DFT results

At the DFT-PBEsol level, Pb3SnS4 [Pmm2, #25] shows a unit-cell parameter a of 5.862 Å, a cell parameter along the b axis of 8.302 Å and a unit-cell parameter c of 4.145 Å.

According to DD-RSH-CAM, a neutral interstitial O atom (O_i) in CdZnSnSe4 [I-4, #82] (35-atom host supercell) has a calculated largest Eg near the Fermi energy of 2.198 eV and a calculated occupied-unoccupied gap of 2.198 eV.

At the PET-OMat-S (machine-learned potential) level, Cu2AlGaSe2Te2 [C2, #5] shows a polycrystalline transverse sound velocity of 2.164 km/s and a Debye characteristic temperature from elastic data of 245.5 K.

At the hybrid DFT (HSE06) level, Mg2YAg [Cmcm, #63] shows a density of states within about 0.4 eV of the Fermi energy of 0.517 states/eV per atom.

According to BEEF-vdW, the (001) surface of ZrCo4P2 [P42/mnm, #136] (8.7 Å thick film) has a density of states within about 0.2 eV of the Fermi energy of 1.083 states/eV per atom, a spin polarisation of the electronic states near the Fermi level of -35.05 % and a largest on-site spin moment of 1.093 μ_B.

According to HISS, a (100) film of Ti2Al3 (about 8 Å thick ({110} on the underlying cubic axes), with Mg for the outermost Al) has a work function φ of 3.38 eV.

According to hybrid DFT (HSE06), Mo3B4 [Immm, #71] (remark: doubtful: it includes the strain energy of another functional's geometry) has a formation energy from the elements of -0.45 eV/atom.

At the vdW-DF-C09 level, MgPb4Se5 [C2/m, #12] (remark: doubtful: it includes the strain energy of another functional's geometry) shows a formation energy from the elements of -0.74 eV/atom.

According to DFT (r2SCAN), a neutral Zn-on-Te antisite (Zn_Te) in Cu2ZnGeS2Te2 [Fmm2, #42] (32-atom host supercell) has a density of states within about 0.4 eV of the Fermi energy of 0.142 states/eV per atom.

At the HLE16 level, the (11-20) surface of RbGeVCl6 [P312, #149] (9.8 Å thick film) shows a largest on-site spin moment of 2.493 μ_B.

At the DFT (r2SCAN) level, Au5Sn [R32] shows a unit-cell parameter a of 5.146 Å and a unit-cell parameter c of 14.43 Å. Measurements on it find a = 5.092, c = 14.333 Å (diffraction).

According to DFT-PBEsol, Si-site Sn (Sn_Si) (site 2 of 2) in WTiSi2C4 [P3m1, #156] (doped with 12.5% tin) has a density of states within about 0.4 eV of the Fermi energy of 0.262 states/eV per atom.

According to DFT (r2SCAN), the (10-10) surface of Mg3TiRh4 [R-3m, #166] (6.3 Å thick film) has a work function φ of 4.09 eV.

At the r2SCAN+D3(BJ) level, In2AlGa3Te5Se [Cm, #8] shows an average volume per atom of 31.5 A^3/atom.

According to optB88-vdW, Ag-site Cu (Cu_Ag) (next to 9 Ag and 5 Sc) in Sc2Ag3 [I4/mmm, #139] (1 of 15 replaced) (remark: doubtful: it includes the strain energy of another functional's geometry) has an energy of substitution of 0.16 eV.

According to DFT (r2SCAN), Ru3Pd4 [C2/m, #12] has a calculated energy band gap of 0.00 eV.

At the PET-OMat-S (machine-learned potential) level, La3Al2 [P4/mbm, #127] shows a formation energy from the elements of -0.28 eV/atom.

At the hybrid DFT (HSE06) level, the (110) surface of Ti4FePd3 [P4/mmm, #123] (6.0 Å thick film) (remark: doubtful: it includes the strain energy of another functional's geometry) shows a surface energy per unit area of 1.89 J/m².

According to PET-OMat-S (machine-learned potential), Fe2IrAl3 [P4/mmm] has a formation energy from the elements of -0.55 eV/atom.

At the DFT-PBEsol level, a neutral vacant Bi site (Va_Bi) in KBa2BiO [P4/mmm, #123] (40-atom host supercell) (remark: doubtful) shows a net spin magnetic moment per cell of 0.248 μ_B and a largest on-site spin moment of 0.004 μ_B.

According to r2SCAN+D3(BJ), a two-dimensional structure of HfTiS2Se2 [Pm, #6] (layer count 1) has a formation energy from the elements of -1.49 eV/atom.

At the DFT (r2SCAN) level, Na2LiTlCl6 [R3] shows a unit-cell parameter a of 6.666 Å and a unit-cell parameter c of 20.02 Å.

At the DFT-PBEsol level, TaW [Fd-3m] shows a density of states within about 0.2 eV of the Fermi energy of 0.701 states/eV per atom and an average band velocity magnitude at EF of 6.905 10⁵ m/s.

According to hybrid DFT (HSE06), tungstia (WO3) [P-421m, #113] has a calculated largest Eg near the Fermi energy of 2.513 eV and a calculated occupied-unoccupied gap of 2.513 eV. Measurements on WO3 (P21/c) find a band gap of 2.75 eV (crystalline).

According to hybrid DFT (HSE06), the (010) surface of InAl3AsSb3 [Cm, #8] (10.8 Å thick film) has a mean NN distance of 2.580 Å, a distance between the top and bottom atomic planes of the slab of 9.618 Å and a shortest interatomic contact of 2.427 Å.

According to r2SCAN+D3(BJ), ordered ReS0.5Te1.5 [P-1, #2] has a hole effective mass (harmonic mean over directions) of 0.546 m_0.

At the hybrid DFT (HSE06) level, the (11-20) surface of Ti4AuC2As [P-6m2, #187] (7.7 Å thick film) shows a work function φ of 3.87 eV.

At the r2SCAN+D3(BJ)-ATM level, Ir substituting for Ta in D022 TaAl3 [I4/mmm] (1 in 9) shows a density of states within about 0.4 eV of the Fermi energy of 0.202 states/eV per atom.

According to PBEsol+SOC, I-site Se (Se_I) (site 2 of 2) in strontium diiodide (SrI2) [R-3m, #166] (1 of 16 replaced) has a net spin magnetic moment per cell of 0.942 μ_B, a largest on-site spin moment of 0.398 μ_B and a largest single-atom μ_orb (magnitude) of 0.016 μ_B.

According to DFT-PBEsol, a neutral interstitial H atom (H_i) in WC-type ZrSe (in the selenium-rich limit, using a cell of 54 atoms) has an E_form of -0.34 eV.

At the r2SCAN+SOC level, Hf-site Y (Y_Hf) in ScHfP2 [I41/amd, #141] (1 of 8 replaced) shows an energy of substitution of -0.81 eV.

At the hybrid DFT (HSE06) level, a neutral native Sn interstitial (Sn_i) in ordered Sn0.5Ge0.4375Si0.0625 [P3m1, #156] (48-atom host supercell) shows a density of states within about 0.4 eV of the Fermi energy of 0.121 states/eV per atom.